ScAlSi₂O₇ in C2
functional: DFT-PBE
volume: 11 Å³ per atom

MnO₂ in P4₂nm
functional: PBEsol+U
volume: 9 Å³ per atom
measured: MnO2 (P42/mnm): volume 9.24 Å³/atom (diffraction)

ordered PbHf₀.₅Ti₀.₅O₃ in P4mm
functional: LDA+U
volume: 13 Å³ per atom

ordered In₀.₅Al₀.₅N in P3m1
functional: DFT-PBEsol
volume: 13 Å³ per atom

AgCuNi₂O₄ in P6₃/mmc
functional: PBE+U
volume: 12 Å³ per atom

ordered MgSn₀.₅Ge₀.₅O₃ in R3
functional: DFT-PBE
volume: 11 Å³ per atom

Ga₅AlAs₆ in R3, +1.2% (0001) biaxial strain
functional: PET-MAD-S 1.6 (machine-learned potential)
volume: 23 Å³ per atom

Sr2HfTiO6 in Amm2
functional: DFT-PBEsol
volume: 13 Å³ per atom